Calculated properties

| crystal | symmetry | system | functional | remark | result | measured |
|---|---|---|---|---|---|---|
| Ga₈In₄Zn₂Li₆Se₁₂S₅ | P-3m1, #164 | - | r2SCAN with independent particles and HSE06's gap | - | polarization anisotropy of the absorption onset 1.17 eV; high-frequency dielectric constant ε_∞ in the independent-particle approximation 6.63; maximum theoretical power conversion efficiency (PCE) of a solar absorber layer 500 nm thick 23.1 %; optical absorption coefficient α at 589 nm 1.41 per μm | - |
| orthorhombic barium disilicide | - | - | r2SCAN | - | incompressibility 34 GPa | bulk modulus 27.94 GPa (powder, high-pressure X-ray diffraction) |
| Mo₅MgO₈ | P2₁/c, #14 | - | HSE06 | - | computed E_gap 0.7 eV | - |
| MgIn2Te2Se2 | C2 | - | r2SCAN+rVV10 | - | ΔH_f -0.7 eV per atom | - |
| ordered Cs₂Te₁.₅S₁.₅ | P2₁, #4 | - | r2SCAN+rVV10 | - | maximum M_2 (longitudinal acoustic mode) 610.58 10⁻¹⁵ s³/kg; highest value of the Brillouin figure n⁷p²/(ρv) 9620.5 10⁻⁹ m² s/kg; dn_avg/dP 129.94 10⁻³ per GPa; largest stress-optical coefficient 132.7 per TPa | - |
| Hf₄Si₃AsTe₄ | P-42m, #111 | - | PBEsol | - | incompressibility 52 GPa | - |
| GaBe₂CuSe₄ | I-4, #82 | - | r2SCAN+rVV10 | - | incompressibility 78 GPa | - |
| yttrium lithium fluoride | P4/nbm, #125 | temperature: 300 | Boltzmann equation in PET-MAD, on a structure that the potential relaxed and DFT didn't | - | relative coherence contribution to the lattice thermal conductivity at room temperature (BTE, machine-learned potential) 7.00 %; proportion of heat-carrying phonon scattering due to 4-phonon interactions at room temperature (Peierls-Boltzmann equation, machine-learning force field) 6.0 %; MLIP-BTE mean free path Λ_50 at 50% thermal conductivity accumulation at room temperature 17.7 nm; a-axis lattice thermal conductivity at room temperature (BTE, machine-learned potential) 8.86 W m⁻¹ K⁻¹; MLIP-based phonon thermal conductivity in the b direction at room temperature from Boltzmann transport theory 8.86 W m⁻¹ K⁻¹; MLIP-based BTE lattice thermal conductivity along c at room temperature 4.48 W m⁻¹ K⁻¹ | LiYF4 (I41/a): thermal conductivity 5.3 W/(m K) (in the basal plane, 300 K), thermal conductivity 7.2 W/(m K) (along c, 300 K) |
| (10-10)-oriented CoReTb surface | P3m1, #156 | - | r2SCAN | - | γ_surf 1.8 J/m2 | - |
| ordered Mg₀.₅Cd₀.₅O | R-3m, #166 | - | r2SCAN | - | net magnetic moment μ 0.0 μB/atom | - |
| NbKO₂ | P6₃/mmc, #194 | - | HSE06 | - | computed E_gap 1.8 eV | - |
| Sn₂MgSb₂ | Cmc2₁, #36 | - | r2SCAN+rVV10 | - | incompressibility 36 GPa | - |
| Cu₄KTe₂S | P4/mmm, #123 | - | PBEsol | - | ΔH_f -0.3 eV per atom | - |
| CsIn(SeO3)Br2 | P-1 | - | HSE06 | - | net magnetic moment μ 0.0 μB/atom | - |
| Au₃GdO₆ | C2/c, #15 | - | r2SCAN | - | ΔH_f -1.1 eV per atom | - |
| SnCdAgLiSe₂S₂ | C2, #5 | - | r2SCAN | - | density 4.66 g/cm3; decomposition energy (negative if stable) 9 meV/atom; cohesive energy per atom 3.17 eV per atom | - |
| (01-15)-oriented AlZnSbTe surface | R3m, #160 | - | r2SCAN+rVV10 | may be polar | γ_surf 0.8 J/m2 | - |
| Mg2Ga4Sn | I4/mmm | (100) surface | r2SCAN | - | work function Φ 4.3 eV | - |
| bismuth oxysulfide | Pnnm, #58 | - | HSE06 | - | computed E_gap 1.6 eV | - |
| AuSi₂P₃ | Cc, #9 | temperature: 600, bands: hse06, carriers: electrons, doping: 19 | perturbation theory (r2SCAN) | - | ε_inf specified in the AMSET settings 15.6 | - |
| dicalcium nitride | R-3m, #166 | - | r2SCAN | - | mean atomic volume 24 Å3/atom | volume 24.02 Å³/atom (298 K, diffraction) |
| ScAuTe₂ | R-3m, #166 | spin-restricted | r2SCAN+rVV10 | - | ΔH_f -0.8 eV per atom | - |
| D022 titanium trialuminide | I4/mmm, #139 | - | linear response in r2SCAN | - | λ_ep 0.17 | - |
| ordered In₀.₇₅Ga₀.₂₅Se₀.₂₅S₀.₇₅ | Pm, #6 | - | r2SCAN+rVV10 | - | net magnetic moment μ 0.0 μB/atom | - |